DFT results

When HfSi$_{4}$Ti$_{3}$ (P2$_{1}$/m) (-0.75% uniaxial deformation along [100]) is calculated with DFT (r2SCAN), the lattice constant a is 5.021 Å, the lattice constant b is 3.672 Å, the lattice constant c is 13.25 Å, the density is 5.904 g/cm³, the mean distance to the nearest neighbour is 2.497 Å and the shortest distance from Ti to its first shell of neighbours is 2.563 Å.
We ran DFT-PBE on HfO$_{8}$Ti$_{2}$V (Pmmm) and found that its lattice constant a is 3.034 Å, its lattice constant b is 6.622 Å, its lattice constant c is 6.625 Å, its density is 5.653 g/cm³ and its mean distance to the nearest neighbour is 1.971 Å.
When As$_{2}$Ga$_{4}$InP$_{3}$ (R3m) is calculated with DFT-PBEsol, the lattice constant a is 3.969 Å, the lattice constant c is 48.69 Å, the density is 4.774 g/cm³, the mean distance to the nearest neighbour is 2.388 Å, the shortest distance from P to its first shell of neighbours is 2.343 Å and the longest distance from P to its first shell of neighbours is 2.485 Å.
We ran DFT (r2SCAN) on Ge$_{3}$PtSe$_{3}$Te (P4/mmm) and found that its lattice constant a is 5.593 Å, its lattice constant c is 5.500 Å, its density is 7.503 g/cm³, its mean distance to the nearest neighbour is 2.750 Å, its shortest distance from Pt to its first shell of neighbours is 2.750 Å and its longest distance from Pt to its first shell of neighbours is 2.797 Å.
We ran DFT-PBEsol on CrMn$_{3}$Zn$_{4}$ (P4/mmm) (remark: not the ground state) and found that its lattice constant a is 5.906 Å, its lattice constant c is 2.956 Å, its density is 7.704 g/cm³ and its mean distance to the nearest neighbour is 2.555 Å.
We ran DFT-PBE on In5PAs2Sb2 (R3m) and found that its lattice constant a is 4.466 Å, its lattice constant c is 54.82 Å, its density is 5.252 g/cm³, its mean distance to the nearest neighbour is 2.701 Å, its shortest distance from In to its first shell of neighbours is 2.578 Å and its longest distance from In to its first shell of neighbours is 2.869 Å.
When Pt2Ni2GeSi3 (Pm) (-1.6% biaxial strain in the (001) plane) is calculated with DFT-PBEsol, the lattice constant a is 5.236 Å, the lattice constant b is 3.449 Å, the lattice constant c is 5.999 Å, the density is 10.18 g/cm³, the mean distance to the nearest neighbour is 2.338 Å and the shortest distance from Ni to its first shell of neighbours is 2.279 Å.
When Cl$_{3}$CsSr (Cm) (+0.75% uniaxial deformation along [100]) is calculated with DFT-PBEsol, the lattice constant a is 8.017 Å, the lattice constant b is 7.900 Å, the lattice constant c is 5.635 Å, the density is 3.042 g/cm³, the mean distance to the nearest neighbour is 2.979 Å and the shortest distance from Cs to its first shell of neighbours is 3.658 Å.
When AsIn$_{4}$P$_{2}$Sb (P$\bar{4}$m2) ((001) biaxial strain, ε = -1.5%) is calculated with DFT-PBEsol, the lattice constant a is 4.244 Å, the lattice constant c is 12.38 Å, the density is 5.345 g/cm³, the mean distance to the nearest neighbour is 2.597 Å, the shortest distance from As to its first shell of neighbours is 2.623 Å and the longest distance from As to its first shell of neighbours is 2.623 Å.
When F$_{3}$LiNi (R$\bar{3}$) is calculated with PBE+U, the lattice constant a is 5.128 Å and the lattice constant c is 14.04 Å.
When GaIn$_{3}$Te$_{4}$ (I422) is calculated with DFT-PBEsol, the lattice constant a is 8.191 Å, the lattice constant c is 7.021 Å, the density is 6.518 g/cm³, the mean distance to the nearest neighbour is 2.986 Å, the shortest distance from Ga to its first shell of neighbours is 3.453 Å and the longest distance from Ga to its first shell of neighbours is 3.510 Å.
We ran DFT-PBE on AgAl$_{4}$Cu$_{11}$ (P$\bar{4}$m2) ((001) biaxial strain, ε = +1.5%) and found that its lattice constant a is 3.745 Å, its lattice constant c is 14.91 Å, its density is 7.263 g/cm³, its mean distance to the nearest neighbour is 2.612 Å, its shortest distance from Cu to its first shell of neighbours is 2.604 Å and its longest distance from Cu to its first shell of neighbours is 2.745 Å.
When RuRh2Ni3Al6 (Pmm2) is calculated with DFT-PBEsol, the lattice constant a is 2.974 Å, the lattice constant b is 5.771 Å, the lattice constant c is 8.750 Å, the density is 7.131 g/cm³ and the mean distance to the nearest neighbour is 2.516 Å.
When LaLu2ScO6 (P3m1) is calculated with DFT-PBE, the lattice constant a is 3.637 Å, the lattice constant c is 11.63 Å, the density is 7.848 g/cm³ and the mean distance to the nearest neighbour is 2.228 Å.
We ran DFT (r2SCAN) on Li4GeCO6 (C2) (at 16 GPa) and found that its lattice constant a is 8.972 Å, its lattice constant b is 5.138 Å, its lattice constant c is 5.219 Å, its density is 3.493 g/cm³ and its mean distance to the nearest neighbour is 1.598 Å.
We ran DFT-PBE on C$_{2}$MgSc$_{2}$ (P$\bar{6}$m2) ((0001) biaxial strain, ε = +1%) and found that its lattice constant a is 3.682 Å, its lattice constant c is 6.821 Å, its density is 2.866 g/cm³, its mean distance to the nearest neighbour is 2.209 Å, its shortest distance from Sc to its first shell of neighbours is 2.163 Å and its longest distance from Sc to its first shell of neighbours is 2.495 Å.
We ran DFT (r2SCAN) on O$_{6}$Pb$_{2}$TiZr (Pmm2) and found that its lattice constant a is 4.030 Å, its lattice constant b is 7.975 Å, its lattice constant c is 4.300 Å, its density is 7.805 g/cm³, its mean distance to the nearest neighbour is 2.039 Å and its shortest distance from Zr to its first shell of neighbours is 1.967 Å.
We ran DFT-PBEsol on ilmenite-type MnO$_{3}$Sn (R$\bar{3}$) (remark: not the ground state) and found that its lattice constant a is 5.375 Å, its lattice constant c is 14.35 Å, its density is 6.149 g/cm³, its mean distance to the nearest neighbour is 2.065 Å, its shortest distance from O to its first shell of neighbours is 2.058 Å and its longest distance from O to its first shell of neighbours is 2.320 Å. When it is measured, a = 5.359, c = 14.505 Å (diffraction).
When a sheet of BiSb3Se2Te4 (-0.5% uniaxial strain along a shortest lattice vector) is calculated with DFT-PBEsol, the lattice constant a is 4.163 Å, the lattice constant b is 7.266 Å, the mean distance to the nearest neighbour is 2.968 Å, the height between the outermost atoms is 7.105 Å, the shortest distance from Te to its first shell of neighbours is 2.938 Å and the longest distance from Te to its first shell of neighbours is 3.041 Å.
When Lu5Ni2Sb (I4/mcm) is calculated with DFT-PBE, the lattice constant a is 7.435 Å and the lattice constant c is 13.17 Å.
When TiVGe2 (Pmmm) is calculated with DFT-PBEsol, the lattice constant a is 3.500 Å, the lattice constant b is 3.749 Å, the lattice constant c is 4.502 Å, the density is 6.862 g/cm³, the mean distance to the nearest neighbour is 2.564 Å and the shortest distance from Ge to its first shell of neighbours is 2.564 Å.
We ran DFT-PBEsol on bcc Fe (Im-3m) and found that its lattice constant a is 2.802 Å, its density is 8.429 g/cm³ and its mean distance to the nearest neighbour is 2.427 Å. Measurements on it find a = 2.866 Å (α) and a density of 7.87 g/cm³ (α, bcc, 298 K).
We ran DFT-PBE on Ge$_{2}$NiRu (P2$_{1}$) ((010) biaxial strain, ε = +1%) and found that its lattice constant a is 4.802 Å, its lattice constant b is 4.780 Å, its lattice constant c is 4.859 Å, its density is 9.083 g/cm³, its mean distance to the nearest neighbour is 2.456 Å and its shortest distance from Ru to its first shell of neighbours is 2.470 Å.
When AlAu$_{2}$GaS$_{4}$ (I$\bar{4}$) (under 3 GPa pressure) is calculated with DFT-PBE, the lattice constant a is 5.602 Å, the lattice constant c is 10.56 Å, the density is 6.204 g/cm³, the mean distance to the nearest neighbour is 2.323 Å, the shortest distance from S to its first shell of neighbours is 2.262 Å and the longest distance from S to its first shell of neighbours is 2.491 Å.